PBEsol predicts that Al4Ru3Fe in P4/mmm (fixed FeNi3Al4 cell) has a frequency of the lowest Γ-point optical mode (negative values denote imaginary frequencies) of 124.6 cm-1. r²SCAN predicts that GaTi2C in R3m has an electronic density of states near the Fermi level (within about 0.2 eV) of 0.292 states/eV per atom, an avg. Fermi velocity vF of 4.761 10⁵ m/s, a Drude ħω_p (rms average over x, y and z) of 3.772 eV, an in-plane Drude plasma frequency of 4.510 eV, an ωp ∥ c of 1.420 eV and a ρ0λ averaged over transport directions of 18.55 10⁻¹⁶ Ω m². optPBE-vdW gives BeCdZn3Se5 in Imm2 a ΔEf of -0.69 eV/atom. OFR2 predicts that NiCu2SiSe4 in Fmm2 has an electronic density of states near the Fermi level (within about 0.4 eV) of 0.563 states/eV per atom and a highest spin magnetic moment among all atomic sites of 0.727 μB. PET-OMAD-S+D3(BJ) (machine-learned potential) gives β-vanadium pentoxide ((001)-plane biaxial strain: -1.2%) a frequency of the lowest Γ-point optical mode (negative values denote imaginary frequencies) of 102.8 cm-1. PBEsol gives AgSrBr6 in P-1 a bulk modulus B of 11 GPa. PBEsol gives InNi2Ti in Fm-3m a ΔEf of -0.38 eV/atom. Experimentally, InNi2Ti (Fm-3m) has a formation enthalpy of -114 kJ/mol (by high-temperature direct reaction calorimetry). PBEsol predicts that BiMgO3 in R-3 (remark: doubtful) has a static dielectric constant κ of 22.0. HSE06 predicts that ZnCo2V in P4/mmm (remark: without LO-TO splitting) has a maximum zone-center phonon frequency (no LO-TO splitting) of 284 cm-1. PBEsol predicts that BiHg2Ba4AsSb2 in Pm has a ΔEf of -0.82 eV/atom. r²SCAN-L gives ThSi2-type yttrium disilicide in I41/amd ((001)-plane biaxial strain: +1%) a calculated Eg of 0.00 eV. Experimentally, unstrained YSi2 (phase not stated) has a band gap of 0 eV (metallic, no gap). HSE12 predicts that NbMg2O3 in C2/m (remark: doubtful: a missing or small moment may come from starting with too little spin, or none) has a calculated Eg of 0.00 eV.